Computed values

With r2SCAN+rVV10, we obtain for rock-salt MgSe (Fm-3m) a mean atomic volume of 20 Å^3/atom.

With DFT (PBEsol), we obtain for rocksalt yttrium monoselenide a mean atomic volume of 23 Å^3/atom. In experiments on YSe (Fm-3m), the volume is 23.19 Å³/atom (diffraction).

Calculations on trigonal NbTaC (P3m1, No. 156) with WC yield a mean atomic volume of 14 Å^3/atom.

With PET-MAD-S 1.6 (machine-learned potential), we obtain for hexagonal TaNbVN3 (P-6m2, No. 187) (P-6m2 chemical order, 14% hetero-pairs) a mean atomic volume of 10 Å^3/atom.

Calculations on tetragonal Cu2MnTiTe4 (I-42m, No. 121) (4 GPa) with MACE-MPA-0 (machine-learned potential) yield a mean atomic volume of 27 Å^3/atom.

With PET-OMat-S (machine-learned potential), we obtain for tetragonal AlInB2Sb4 (P-4m2, No. 115) (biaxial ε∥ = -2%, (110) plane) a mean atomic volume of 25 Å^3/atom.

With DFT (LDA), we obtain for hexagonal YPbPI2 (P-6m2, No. 187) (6 GPa) a mean atomic volume of 33 Å^3/atom.

With GFN1-xTB (tight binding), we obtain for trigonal InGaN2 (P3m1, No. 156) a mean atomic volume of 15 Å^3/atom.

Calculations on monoclinic WMoS2Se2 (Cm, No. 8) (+2.4% axial strain in the [001] direction) with PBE+D3(BJ) yield a mean atomic volume of 19 Å^3/atom.

Calculations on Sc3AlN4 (R-3m) with PET-MAD-S 1.6 (machine-learned potential) yield a mean atomic volume of 11 Å^3/atom.

With r2SCAN+D3(BJ), we obtain for orthorhombic CuSn3O4 (Pmm2, No. 25) a mean atomic volume of 17 Å^3/atom.

With PET-OMat-S (machine-learned potential), we obtain for rhombohedral Pt3NiAl4 (R3, No. 146) a mean atomic volume of 14 Å^3/atom.